Calculated properties

crystal & symmetry & system & theory & remark & result & expt. \\
\hline
Ru-Ni-Pt compound Ru4Ni5Pt & No. 38 & - & PET-OMat-S (machine-learned potential) & - & bulk modulus 235 GPa & - \\
chalcopyrite CdGeAs2 & I-42d & - & HSE06 hybrid DFT & - & calculated band gap 0.48 eV & band gap 0.57 eV \\
cubic AlPt3 & - & -0.8% (110) biaxial strain & SevenNet-0 (machine-learned potential) & - & volume 15.0 Å³ per atom & - \\
BaAgN & C2/c & +2.4% uniaxial strain along [010], other dimensions held & r2SCAN meta-GGA & - & calculated band gap 0.66 eV & - \\
In3BP4 & No. 38 & - & RPA@r2SCAN & - & formation energy -0.07 eV per atom & - \\
In3KAs2Se2 & No. 115 & - & DFT-LDA & - & formation energy -0.51 eV per atom & - \\
rutile-type ZrO2 & - & - & MACE-MPA-0 (machine-learned potential) & - & formation energy -3.48 eV per atom & ZrO2 (phase not stated): formation enthalpy -258.2 kcal/mol (298 K) \\
GeTa2C2Sn & No. 119 & - & HSE06 hybrid DFT & - & volume 17.4 Å³ per atom & - \\
NiCuO6 (nickel copper oxide) & No. 148 & - & MACE-MPA-0 (machine-learned potential) & without LO-TO splitting & highest zone-center phonon frequency 568 cm⁻¹ & - \\
Au-Ag compound AuAg8 & No. 139 & +1% (001) biaxial strain & r2SCAN meta-GGA & - & lattice constant a 8.822 Å; lattice constant c 4.033 Å; density 11.22 g/cm³; mean distance to the nearest neighbour 2.894 Å; shortest distance from Ag to its first shell of neighbours 2.894 Å; longest distance from Ag to its first shell of neighbours 2.943 Å & - \\
Sr2CaGa2As4 (strontium calcium gallium arsenide) & No. 12 & using the Sr2CaIn2As4 cell parameters & r2SCAN meta-GGA & - & mean distance to the nearest neighbour 2.714 Å; mean distance from the Ga site to its 4 nearest neighbours 2.576 Å & - \\
GaCoF6 & R-3 & - & r2SCAN meta-GGA & - & largest spin moment on one atom 3.218 μB & - \\